First-principles data

Q: What does r2SCAN give for Rh$_{5}$Ga$_{2}$As (Pbam) (biaxially strained by +1.5% in the (100) plane)?
A: The density of states within about 0.4 eV of the Fermi level is 0.516 states/eV per atom.

Task: estimate the rev-vdW-DF2 result for Nb$_{4}$AlTe$_{8}$ (F-43m) (biaxially strained by +3% in the (111) plane).
Answer: density of states within about 0.4 eV of the Fermi level 0.545 states/eV per atom

Task: estimate the PBEsol result for ZrNbRu2Si2 (Pm) (+2% uniaxial strain along [100]).
Answer: density of states within about 0.4 eV of the Fermi level 0.674 states/eV per atom

Task: estimate the PBE result for NaLiVO2 (Cm) (+1.5% uniaxial strain along [010], other dimensions held).
Answer: density of states within about 0.4 eV of the Fermi level 0.470 states/eV per atom, largest spin moment on one atom 1.803 μB, energy relative to the unstrained cell 1.356 meV/atom and uniaxial stress, positive in tension 2.507 GPa

Q: What does PBEsol give for CsMn2P2 (I4/mmm) (spins alternating (100) planes)?
A: The density of states within about 0.4 eV of the Fermi level is 0.824 states/eV per atom, the largest spin moment on one atom is 2.182 μB and the energy relative to the ferromagnetic start is 87.02 meV per Mn atom.
Experiment gives CsMn2P2 (I4/mmm) an ordered moment of 2.94 μB (for Mn, at 3.5 K, by neutron diffraction, on a powder).

Task: estimate the r2SCAN result for NbWMo$_{2}$S$_{8}$ (Pmm2) (biaxially strained by -2% in the (010) plane).
Answer: density of states within about 0.4 eV of the Fermi level 0.218 states/eV per atom

Task: estimate the PBEsol result for FePt$_{2}$Ni (Cmmm).
Answer: density of states within about 0.4 eV of the Fermi level 1.180 states/eV per atom and largest spin moment on one atom 2.946 μB

Q: What does LDA give for ZrTi$_{3}$Si$_{4}$ (Pm)?
A: The density of states within about 0.4 eV of the Fermi level is 0.394 states/eV per atom.

Q: What does revTPSS give for Hf$_{3}$Nb$_{4}$C$_{3}$N$_{4}$ (Cm) (uniaxial strain ∥ [010]: +1%)?
A: The density of states within about 0.4 eV of the Fermi level is 0.329 states/eV per atom.

Q: What does LDA give for ZrTiN$_{2}$ (Cmmm) (biaxially strained by +0.5% in the (010) plane)?
A: The density of states within about 0.4 eV of the Fermi level is 0.394 states/eV per atom.

Q: What does r2SCAN give for Hf3Al3C5 (P63/mmc) (-1% biaxial strain in the (10-10) plane)?
A: The density of states within about 0.4 eV of the Fermi level is 0.075 states/eV per atom, the energy relative to the unstrained cell is 3.719 meV/atom and the mean in-plane stress, positive in tension is -4.958 GPa.

Task: estimate the PBE result for MoTi$_{2}$VO$_{8}$ (Cmm2).
Answer: density of states within about 0.4 eV of the Fermi level 0.380 states/eV per atom, spin polarisation near the Fermi level 69.84 % and largest spin moment on one atom 1.399 μB

Task: estimate the PBEsol result for ZrTiSiGe (Pm) (uniaxial strain ∥ [010]: -1.6%).
Answer: density of states within about 0.4 eV of the Fermi level 0.408 states/eV per atom, energy relative to the unstrained cell 2.418 meV/atom and uniaxial stress, positive in tension -2.887 GPa

Task: estimate the PBEsol result for NiZnSSe (Cm).
Answer: density of states within about 0.4 eV of the Fermi level 0.791 states/eV per atom and largest spin moment on one atom 0.543 μB

Task: estimate the LDA result for WTa$_{3}$Se$_{2}$Te$_{6}$ (P3m1) (remark: doubtful).
Answer: density of states within about 0.4 eV of the Fermi level 0.614 states/eV per atom

Q: What does r2SCAN give for Hf$_{5}$P$_{5}$O$_{2}$ (C2/m)?
A: The density of states within about 0.4 eV of the Fermi level is 0.170 states/eV per atom.

Q: What does r2SCAN give for Nb5N6 (P63/mcm) (remark: doubtful)?
A: The density of states within about 0.4 eV of the Fermi level is 0.281 states/eV per atom.

Task: estimate the LDA result for NiPdOSe (Cm).
Answer: density of states within about 0.4 eV of the Fermi level 0.617 states/eV per atom

Task: estimate the r2SCAN result for HfZr$_{2}$NbO$_{8}$ (P-4m2) (biaxially strained by +0.75% in the (001) plane) (remark: doubtful: the average over energy may be far from the value at the Fermi level itself, and can even change the other way).
Answer: density of states within about 0.4 eV of the Fermi level 0.248 states/eV per atom

Task: estimate the PBEsol result for CoNi$_{3}$Si$_{8}$ (Pm-3m) (remark: doubtful).
Answer: density of states within about 0.4 eV of the Fermi level 0.183 states/eV per atom

Task: estimate the PBEsol result for MoRe$_{2}$O$_{9}$ (P4/mmm) (biaxially strained by +1% in the (100) plane) (remark: doubtful).
Answer: density of states within about 0.4 eV of the Fermi level 0.174 states/eV per atom and energy relative to the unstrained cell 5.018 meV/atom

Task: estimate the rSCAN result for HfV$_{3}$Si$_{8}$ (Amm2) (uniaxial strain ∥ [001]: -0.75%).
Answer: density of states within about 0.4 eV of the Fermi level 0.476 states/eV per atom

Q: What does PBEsol give for CrTiMoN$_{3}$ (P3m1) (remark: doubtful)?
A: The density of states within about 0.4 eV of the Fermi level is 0.792 states/eV per atom.

Task: estimate the rev-vdW-DF2 result for RuPdSn$_{8}$ (I-4c2).
Answer: density of states within about 0.4 eV of the Fermi level 0.474 states/eV per atom